First-principles data

| crystal | space group | case | theory | result | lab value |
|---|---|---|---|---|---|
| AlB4N4As | I-4m2 | - | GGA-PBEsol | electronic DOS in a window of about ±0.4 eV centered on the Fermi energy 0.045 states/eV per atom | - |
| KIrS<sub>2</sub> | P-3m1, #164 | - | r²SCAN | formation energy -0.89 eV per atom | - |
| MgMnAu<sub>2</sub> | P4/mmm, #123 | - | r²SCAN | electronic DOS in a window of about ±0.2 eV centered on the Fermi energy 0.349 states/eV per atom; mean Fermi velocity ⟨v<sub>F</sub>⟩ 9.224 10⁵ m/s; spin polarisation near the Fermi level -25.18 %; largest local spin magnetic moment μ<sub>spin</sub> 4.199 Bohr magnetons | - |
| chromium diphosphide | - | (100) slab, about 7 Å thick | BEEF-vdW | electronic DOS in a window of about ±0.2 eV centered on the Fermi energy 0.574 states/eV per atom | - |
| ordered Hf<sub>0.75</sub>Ti<sub>0.25</sub>O<sub>2</sub> | P-43m, #215 | N dopant on an O site (3-fold site), 1 in 16 | GGA-PBEsol | substitutional energy 5.37 eV | - |
| Pb<sub>4</sub>SnS<sub>5</sub> | R-3m, #166 | - | GGA-PBEsol | volume per atom 25.3 Å^3/atom | - |
| stillwellite-type lead borophosphate | - | - | GGA-PBEsol | volume per atom 11.9 Å^3/atom | volume = 11.55 Å³/atom (diffraction) |
| defect stannite zinc gallium selenide | I-42m, #121 | - | HSE06 | calculated largest energy gap near the Fermi level 2.090 eV; calculated HOMO-LUMO energy gap ΔE<sub>HL</sub> 2.090 eV | band gap = 2.44 eV (defective stannite, single crystal, 0 K, temperature-dependent optical absorption) |
| In<sub>5</sub>GaN<sub>6</sub> | R3, #146 | C dopant on a N site (site 4 of 4), 1 in 12 | HSE06 | calculated largest energy gap near the Fermi level 0.602 eV; calculated HOMO-LUMO energy gap ΔE<sub>HL</sub> 0.000 eV | - |
| AgPbAsS3 | P21/c | (001) surface, 7.2 Å film | HSE12 | calculated band-gap energy 2.47 eV | - |
| Sc5ZrRu6 | Immm | (001) surface, 13.5 Å film | GGA-PBEsol | E<sub>vac</sub> − E<sub>F</sub> 4.13 eV | - |
| ordered Cd<sub>0.2</sub>Hg<sub>0.2</sub>Mg<sub>0.6</sub>Se | Cm, #8 | - | r2SCAN50 | strong-absorption onset (α = 10 μm⁻¹) 4.292 eV; optical reflectivity at a wavelength of 589 nm 13.71 %; n(589 nm) 2.176; extinction coefficient κ (λ = 589 nm) 0.000; n(193 nm) 2.616; extinction coefficient κ (λ = 193 nm) 1.067 | - |